Calculated properties

According to GGA-PBEsol, VNbO4 in I-4m2 (spins ferromagnetic) has a D(E) averaged from about 0.4 eV below to about 0.4 eV above E$_{F}$ of 0.524 states/eV per atom, a spin polarisation of the electronic states near the Fermi level of 86.69 % and a largest single-site spin moment (m$_{max}$) of 1.646 μB.
At the GGA-PBEsol level, a 2D sheet of CdCl$_{4}$Mn (-1% uniaxial strain in its plane, at right angles to a shortest lattice vector) shows a net magnetization of 0.8 μ_B/atom.
According to GGA-PBE, NbTe$_{2}$Y in P$\bar{3}$m1, trigonal has a crystal density of 7.279 g/cm^3, an average nearest-neighbor distance ⟨d$_{NN}$⟩ of 2.909 Å, a lattice parameter a of 3.803 Å, a unit-cell parameter c of 7.958 Å and an average distance from the Y site to its 12 nearest neighbors of 3.441 Å.
According to GGA-PBEsol, O3-NaScO2 in R-3m has an average volume per atom of 12 Å3/atom. Experimentally, NaScO2 (R-3m) has a volume of 11.77 Å³/atom (diffraction).